Crystal  Symmetry  Case  Functional  Remark  Volume [Å^3/atom]  experimental value
hafnium titanate  P-4m2, No. 115  -  optB88-vdW  -  10.6  -
iron palladium  Pm-3m, No. 221  under 3 GPa pressure  EAM (force field)  not the ground state  12.9  -
NaV$_{3}$Fe$_{2}$O$_{8}$  R3m, No. 160  -  PBE+U  -  11.6  -
Au$_{2}$O$_{3}$Br  R-3m, No. 166  -  SevenNet-0 (machine-learned potential)  -  16.7  -
GeSi$_{3}$C$_{4}$  Cm, No. 8  under biaxial strain of +2% in the (001) plane  PBE  -  11.7  -
Mg$_{2}$CdZn$_{3}$O$_{6}$  P3m1, No. 156  under biaxial strain of +2% in the (11-20) plane  MACE-MPA-0 (machine-learned potential)  -  10.8  -
Cu$_{2}$NI  I-4m2, No. 119  under 8 GPa pressure  LDA  -  17.4  -
Mg4CGe  P4/mmm  -  SevenNet-l3i5 (machine-learned potential)  -  17.5  -
Mg$_{2}$ZnO$_{3}$  P-3m1, No. 164  under biaxial strain of +3% in the (0001) plane  rigid-ion Morse (force field)  -  9.8  -
Sn$_{2}$Si$_{2}$CGe$_{3}$  R3m, No. 160  under biaxial strain of -2% in the (0001) plane  PET-MAD-S 1.6 (machine-learned potential)  -  21.0  -
Sn2GeSi  Pmm2  -0.75% biaxial strain in the (001) plane  PBEsol  -  27.4  -
MnTe  R-3m  -  PET-OMat-S (machine-learned potential)  -  23.9  MnTe (P63/mmc): volume = 24.89 Å³/atom (diffraction)
MgZn$_{7}$O$_{8}$  P3m1, No. 156  -  PET-OMAD-S (machine-learned potential)  -  11.8  -
TiGa  P4/nmm, No. 129  -  SCAN  -  16.1  -
ReWS$_{4}$  Pm, No. 6  +3% [100] uniaxial strain  PBE+D3(BJ)  -  17.4  -
zinc-blende cuprous chloride  F-43m, No. 216  starting from the zincblende phase  PBEsol+D3(BJ)  -  18.3  volume = 19.90 Å³/atom (diffraction)
In$_{3}$P$_{2}$As  P3m1, No. 156  under biaxial strain of -1.5% in the (0001) plane  PBEsol  -  25.8  -
pyrophanite (manganese(II) titanate)  R-3, No. 148  -  rigid-ion Morse (force field)  not the ground state  11.2  volume = 10.89 Å³/atom (diffraction)
yttrium orthoaluminate  R3m, No. 160  -  SCAN  -  11.7  YAlO3 (P63/mmc): volume = 12.34 Å³/atom (diffraction)
TaNbC  P2/m  +0.5% biaxial strain in the (001) plane  PBEsol  -  13.8  -
Al2PSb  P-4m2  -  LDA  -  23.9  -
SnZrTi2O8  Pmm2  at 3 GPa  SevenNet-l3i5 (machine-learned potential)  -  10.9  -
Bi2Sb2Se3Te3  Cm  -  PBE+D4  -  30.7  -
LaAgOSe  P3m1, No. 156  -  r²SCAN+D3(BJ)-ATM  -  23.4  -
Ruddlesden–Popper KLaTiO$_{4}$  -  -  AM05  -  14.2  volume = 14.20 Å³/atom (298 K, diffraction)
Ta$_{4}$WC$_{5}$  I4/m, No. 87  -  PET-OMAD-S (machine-learned potential)  -  10.8  -
TiCr$_{2}$Ge$_{6}$  C222, No. 21  -  PBE  -  14.9  -
BaSrF$_{4}$  P4/mmm, No. 123  under biaxial strain of +1% in the (100) plane  PBE+D3(BJ)  -  18.8  -
NbW  Cmmm, No. 65  -  SevenNet-l3i5 (machine-learned potential)  -  17.1  -
WZ aluminum arsenide  -  under biaxial strain of +2.4% in the (10-10) plane  GFN1-xTB (tight binding)  -  22.3  unstrained AlAs (F-43m): volume = 22.67 Å³/atom (diffraction)
Hf2WTiO8  Cmm2  -1.2% uniaxial strain along [001]  PBEsol  -  11.6  -
cubic strontium stannate  Pm-3m, No. 221  -  PBEsol  -  13.4  SrSnO3 (Pnma): volume = 13.13 Å³/atom (diffraction)